hybrid DFT (HSE06) gives SrAl2O4 (C2) a calculated smallest direct band-gap energy E_g,dir of 6.12 eV. As measured, SrAl2O4 (P21) has a band gap of 6.5 eV.

r2SCAN+rVV10 gives the (011) surface of Pt3Ge2Te (Pnma) a surface energy γ of 0.8 J/m2.

DFT-PBEsol gives Nb5TcNi2B6(310) (Cm) (no spin) a surface energy γ of 3.2 J/m2.

HSE06, on the structure from r2SCAN, of the electrons alone, at long wavelengths gives GdAu3O6 (R-3) a Δn (HSE06) of 0.367 and a HSE06 refractive index of 2.385.